First-principles data

DFT-PBEsol run on HfZrWMo3 [R3m, #160], (0001)-plane biaxial strain: -1.5% finished: mean atomic volume = 17.5 Å³ per atom
DFT-PBEsol run on CsAg2In2As3 [P-4m2, #115], (001)-plane biaxial strain: +0.75% finished: lattice parameter a = 4.447 Å, c = 10.63 Å, mass per unit volume = 6.341 g/cm^3, mean nearest-neighbor separation = 2.792 Å, shortest bond length from In to its first coordination sphere = 2.739 Å, distance from In to its farthest first-shell neighbor = 3.158 Å
PW91 run on PtCu [P-6m2] finished: density of states within about 0.2 eV of the Fermi energy = 0.433 states/eV per atom, mean Fermi speed = 7.470 10⁵ m/s
DFT-PBE run on Eu3GaO [Pm-3m, #221] finished: lattice parameter a = 4.951 Å, mass per unit volume = 7.411 g/cm^3, mean nearest-neighbor separation = 2.681 Å, shortest bond length from Eu to its first coordination sphere = 2.475 Å, distance from Eu to its farthest first-shell neighbor = 2.475 Å
revPBE+D3(BJ) run on B1 InAs finished: mean atomic volume = 22.3 Å³ per atom; vs measured: InAs (F-43m): volume = 27.79 Å³/atom (diffraction)
PBEsol+D3 run on Mg2CdZnO4 [Pm, #6], (001) in-plane biaxial strain of +2%, no out-of-plane cell relaxation finished: theoretical lowest direct band-gap energy E_dir = 1.114 eV
DFT-PBEsol run on calcite-type FeCO3, (11-20)-plane biaxial strain: -2% finished: density of states within about 0.2 eV of the Fermi energy = 0.847 states/eV per atom, spin polarization ratio near the Fermi energy = -100 %, largest atomic spin magnetic moment = 3.342 μB, strain energy per atom = 3.997 meV per atom, half-trace of the in-plane stress tensor (compression negative) = -3.573 GPa; vs measured: unstrained FeCO3 (calcite type, R-3c): ordered moment = 5 μB (for Fe, neutron diffraction)
DFT-PBEsol run on La2TiFeO6 [R-3, #148] finished: magnetic moment per atom = 0.40 μ_B/atom